Simulation summary

According to r²SCAN, orthorhombic BaPbZr$_2$O$_6$ (Pmm2) has a mean electron mass of 0.71 m_e.

At the r²SCAN level, Cu4In3Sn (Pmm2) (-2.4% uniaxial strain along [001]) shows a density of states within about 0.2 eV of the Fermi level of 0.318 states/eV per atom and a uniaxial stress, positive in tension of -2.273 GPa.

According to PET-MAD-S 1.6 (machine-learned potential), monoclinic Pb$_2$SSe (P2/m) ((010) in-plane biaxial strain of +2%, no out-of-plane cell relaxation) (remark: without LO-TO splitting) has a top optical phonon of 191 cm-1.

According to PET-OMat-S (machine-learned potential), Ga2PAs (P3m1) has a shear modulus (Hill average) of 42.69 GPa, a Young's modulus (Hill average) of 105.4 GPa, an elastic constant C11 of 129.4 GPa, an elastic constant C12 of 37.88 GPa, an elastic constant C13 of 30.12 GPa and an elastic constant C33 of 141.7 GPa.

According to PBE+D3(BJ), WTiSe3Te (P3m1) has an energy of formation of -0.6 eV/atom.

At the GGA-PBEsol level, hexagonal CrTiN$_2$ (P6$_3$/mmc) shows a largest spin moment on one atom of 1.652 μB.

According to GGA-PBEsol, cubic PdNi$_3$ (Fm$\bar{3}$m) (P = 12 GPa) has a net moment of 0.4 μB/atom. When Ni0.75Pd0.25 (alloy, Fm-3m) at ambient pressure is measured, the saturation moment per atom is 0.59 μB.

At the MACE-MPA-0 (machine-learned potential) level, cubic Co$_3$Mn (Pm$\bar{3}$m) shows a volume of 11 Å³/atom.

At the SevenNet-0 (machine-learned potential) level, rhombohedral Cs$_2$Sc$_2$SO$_3$ (R$\bar{3}$m) shows a lowest optical phonon at the zone centre (negative if imaginary) of -137.8 cm⁻¹.

According to Tersoff (force field), zinc-blende gallium monoarsenide ((001) in-plane biaxial strain of +3%, no out-of-plane cell relaxation) (remark: without LO-TO splitting) has a top optical phonon of 324 cm-1. Experiment gives unstrained GaAs (F-43m) a highest zone-centre phonon of 269 cm⁻¹ (far-infrared ellipsometry).

According to MACE-MPA-0+D3(BJ) (machine-learned potential), tetragonal Li$_2$BaTa$_2$O$_7$ (I4/mmm) has a volume of 12 Å³/atom.

According to r²SCAN+D3(BJ), monoclinic In$_2$SeS (Pm) has an energy of formation of -0.7 eV/atom.

According to GFN1-xTB (tight binding), Ga3AlP3As (Cm) (+2.4% biaxial strain in the (001) plane, other dimensions held) has an energy relative to the unstrained cell of 11.38 meV/atom and a mean in-plane stress, positive in tension of 3.207 GPa.

According to GGA-PBE, NiAs-type manganese monoselenide ((0001)-plane biaxial strain: +2%) has a largest spin moment on one atom of 3.974 μB, an energy relative to the unstrained cell of 4.382 meV/atom and a mean in-plane stress, positive in tension of 2.114 GPa.

At the rSCAN level, an isolated sheet of indium(II) sulfide (under an in-plane biaxial strain of +1%) shows a hole mass (harmonic mean over directions) of 0.514 m_e.

At the PBE0 level, tetragonal Pb$_2$TiHfO$_6$ (P4/mmm) shows a theoretical band gap of 3.6 eV.